Calculated properties

Q: What does DFT (r2SCAN) give for orthorhombic NiTb3Ge2 (Pnma)?
A: The electrons per atom (filled shells, Tb 5d) is 2.1, the band centre from the Fermi level (filled shells, Tb 5d) is -2.13 eV, the electrons per atom (filled shells, Ni 3d) is 8.9, the band centre from the Fermi level (filled shells, Ni 3d) is -2.01 eV, the electrons per atom (filled shells, Ge 4s) is 1.4 and the band centre from the Fermi level (filled shells, Ge 4s) is -8.57 eV.

Task: estimate the r2SCAN+rVV10 result for rhombohedral Y3CeRb4Te8 (R-3m).
Answer: magnetic moment 0.1 μB/atom

Task: estimate the r2SCAN+rVV10 result for monoclinic RuSiON5H12F7 (Pc).
Answer: formation energy -1.4 eV/atom

Q: What does r2SCAN+rVV10 give for rhombohedral Ba2PAt (R-3m)?
A: The field gradient Vzz (At) is 6.66 ×10²¹ V/m² and the field gradient's asymmetry (At) is 0.00.

Q: What does DFT (r2SCAN) give for orthorhombic GaAg3Y (Pmmn)?
A: The width of hyperbolic range is 0.00 eV and the mean interband ε2 from 800 to 2500 nm is 38.

Task: estimate the r2SCAN+rVV10 shifted to the HSE06 gap result for triclinic CuCsIBr6 (P1).
Answer: refractive index at long wavelengths 2.23, electronic permittivity 4.95, refractive index at 589 nm 2.66, birefringence at long wavelengths 0.759, birefringence at 589 nm 1.109 and onset of direct absorption at 1 per μm 2.07 eV

Q: What does r2SCAN+U+rVV10 give for orthorhombic CoCs3O3 (Cmcm)?
A: The hole mass (along b) is 20 m_e and the hole mass (along a) is 44 m_e.

Q: What does DFT (r2SCAN) give for tetragonal AlLiO2 (I41/amd)?
A: The field gradient Vzz (Li) is 0.23 ×10²¹ V/m², the field gradient's asymmetry (Li) is 0.00, the quadrupole coupling size (Li) is 0.224 MHz, the highest NQR line (Li) is 0.112 MHz, the field gradient Vzz (Al) is -1.68 ×10²¹ V/m² and the field gradient's asymmetry (Al) is 0.00.
In experiments on AlLiO2 (P41212), the field gradient asymmetry is 0.69 (for Li, by nuclear magnetic resonance, on a single crystal), the quadrupole coupling is 0.115 MHz (for Li, for ⁷Li, by nuclear magnetic resonance, on a single crystal) and the field gradient asymmetry is 0.656 (for Al, by nuclear magnetic resonance, on a single crystal).